Computed values

When 2H-Si (biaxially strained by -2.25% in the (0001) plane) is calculated with SCC-DFTB (tight binding), the energy relative to the unstrained cell is 14.98 meV/atom and the mean in-plane stress, positive in tension is -5.397 GPa.

As measured, NbN (hexagonal epsilon-NbN, P63/mmc) has a Debye temperature of 738 K (ceramic, 300 K, from elastic constants, ultrasonic interferometry). We ran DFT-PBEsol on delta′-NbN and found that its elastic Debye temperature is 718.9 K.

When ZrHf4CN4 (Imm2) ((001) biaxial strain, ε_∥ = -2.4%, ε_⊥ = 0) is calculated with DFT-PBEsol, the calculated band gap is 0.00 eV.

As measured, unstrained ZrBaO3 (cubic perovskite, Pm-3m) has a band gap of 5.33 eV. We ran DFT-PBE on cubic ZrBaO3 ((110) biaxial strain, ε_∥ = +1.6%, ε_⊥ = 0) and found that its calculated band gap is 2.97 eV.

When Mn2OS (R-3m) (ferromagnetic order) is calculated with DFT-PBEsol, the volume is 12.2 Å³ per atom.

We ran DFT-PBEsol on ZnCdH2F2 (Cmmm) and found that its electron effective mass is 0.33 electron masses.

We ran revPBE on VO2 (Fm-3m) and found that its magnetic moment is 0.33 μB per atom.

When SnHfSrBaO6 (Pmmm) is calculated with PBEsol+U, the electron effective mass is 0.34 electron masses.

When Ni3PdCo3Fe (P-4m2) (-1.2% uniaxial deformation along [001]) is calculated with DFT (LDA), the magnetic moment is 1.20 μB per atom.

We ran DFT-PBE on PbSi3CGe3 (R3m) (at p = 6 GPa) and found that its density of states within about 0.2 eV of the Fermi level is 0.252 states/eV per atom.

We ran TPSS on Al5GaN5As (P3m1) and found that its density of states within about 0.4 eV of the Fermi level is 0.091 states/eV per atom.

When ZnCa3O4 (Pm-3m) is calculated with DFT (LDA) (remark: doubtful: it includes the strain energy of another functional's geometry), the formation energy is -2.97 eV per atom.

Experiment gives unstrained NiAs2 (Pnnm) a volume of 16.29 Å³/atom (diffraction). When NiAs2 (Fm-3m) (+1% uniaxial deformation along [110]) is calculated with DFT-PBEsol, the volume is 16.1 Å³ per atom.

When MgLiSn (F-43m) (+1% uniaxial strain along [111]) is calculated with DFT (LDA), the density of states within about 0.2 eV of the Fermi level is 0.423 states/eV per atom, the mean Fermi velocity is 8.466 10⁵ m/s, the energy relative to the unstrained cell is 0.305 meV/atom and the uniaxial stress, positive in tension is 0.475 GPa.

We ran PBE+D3(BJ) on AlBNAs (P-6m2) (in the AlBNP lattice) and found that its elastic constant C33 is 52.80 GPa and its elastic constant C44 is 0.79 GPa.

When TaBiBa2O6 (P21/c) is calculated with MACE-MPA-0+D3(BJ) (machine-learned potential), the lowest optical phonon at the zone centre (negative if imaginary) is -185.5 cm⁻¹.